Computed values

Crystal & Space group & Theory & Lattice parameter along the a axis [Å] & b [Å] & Length of lattice vector c [Å] & measured \\
\hline
Fe$_{3}$Al$_{2}$Si$_{3}$ & P$\bar{1}$, triclinic & r²SCAN & 4.561 & 6.267 & 7.391 & a = 4.651, b = 6.326, c = 7.499 Å (X-ray diffraction, on the paper's own axes) \\